DFT results

With r2SCAN+rVV10, we obtain for Sc₃NiCu₂ (space group Cmmm) (-3% biaxial strain in the (001) plane) a mean atomic volume of 16 Å^3/atom. With BEEF-vdW, we obtain for hcp Ga a mean atomic volume of 20 Å^3/atom. Measurements on Ga (Cmcm) find a volume of 18.63 Å³/atom (220 K, diffraction). Calculations on Mg₂TaN₃ (space group C2/c) with optB88-vdW yield a hole eff. mass (directional harmonic avg.) of 0.651 mₑ. With r²SCAN, we obtain for CdCN₂ (space group R3̄m) a lowest zone-center optical phonon frequency (negative if imaginary) of 197.2 1/cm. Calculations on LiGeF₃ (space group R3m) with MS1 yield a calculated VBM–CBM gap of 5.1 eV. With GGA-PBEsol, we obtain for RbBeCl₃ (space group Cmc2₁) (+2.4% uniaxial strain along [001]) (remark: without LO-TO splitting) a maximum zone-center phonon frequency (no LO-TO splitting) of 629 1/cm. With HSE, we obtain for MnIr₇ (space group Fm3̄m) (remark: not the ground state) a calculated VBM–CBM gap of 0.0 eV. Calculations on TaCr (space group Pm3̄m) with GGA-PBEsol yield a C44 of 46.31 GPa, an isotropic Poisson ratio (VRH) of 0.371, a longitudinal wave velocity of the polycrystalline aggregate of 4.931 km s⁻¹, an aggregate shear-wave velocity VS of 2.232 km s⁻¹ and a Debye temperature from elastic constants of 308.3 K. Calculations on Ge2N2O (space group I4/mmm) with SevenNet-l3i5 (machine-learned potential) (remark: without LO-TO splitting) yield a maximum zone-center phonon frequency (no LO-TO splitting) of 788 1/cm. Calculations on Ta₂VMoGa₂ (space group P4̄m2) with HSE yield a lowest zone-center optical phonon frequency (negative if imaginary) of 57.04 1/cm. With LDA (VWN), we obtain for ordered GeSe₀.₅Te₀.₅ (space group R3m) (+3% biaxial strain in the (0001) plane) a calculated VBM–CBM gap of 0.6 eV. Calculations on Al₅As₃Se₃ (space group Pmm2) with GGA-PBEsol yield an aggregate shear-wave velocity VS of 2.624 km s⁻¹ and a Debye temperature from elastic constants of 302.3 K. Calculations on Nb₂TaMo (space group C2/m) with PET-MAD-S 1.6 (machine-learned potential) yield an incompressibility of 132 GPa. Calculations on ZrTaO4F (space group P2221) with r²SCAN (remark: doubtful: two programs disagree under PBEsol) yield an effective mass of electrons of 1.59 mₑ. With LDA, we obtain for In₃Ga₂P₂Sb₃ (space group R3m) a mean atomic volume of 28 Å^3/atom. With GGA-PBEsol, we obtain for CaFI (space group P4/nmm) a long-wavelength index of refraction (isotropic average) of 1.960 and a signed birefringence (nε − nω) of -0.161. Calculations on CsZnP (space group P63/mmc) with LDA yield an incompressibility of 43 GPa. With MACE-MPA-0 (machine-learned potential), we obtain for perovskite BaSnO₃ a formation energy from the elements of -2.3 eV per atom. Calculations on Mg₂CdZnO₄ (space group P4̄m2) (at 2 GPa) with r²SCAN yield a mean atomic volume of 13 Å^3/atom. With vdW-DF-cx, we obtain for V₂NiPt₂Pd (space group Pmm2) a mean atomic volume of 13 Å^3/atom. Calculations on MgZn₄S₄Se (space group R3m) with PET-OMat-S (machine-learned potential) yield a formation energy from the elements of -0.9 eV per atom. Calculations on K₂MgH₃F (space group Immm) (at 6 GPa) with GGA-PBEsol yield a lowest zone-center optical phonon frequency (negative if imaginary) of 126.4 1/cm, an average ε∞ of 2.953 and a long-wavelength index of refraction (isotropic average) of 1.718. Calculations on TaTiHf₃NbSi₄ (space group Pm) with PET-OMat-S (machine-learned potential) yield a formation energy from the elements of -0.8 eV per atom. With r²SCAN, we obtain for Mg₂SnSiN₄ (space group I4̄2m) (at 20 GPa) a mean atomic volume of 11 Å^3/atom.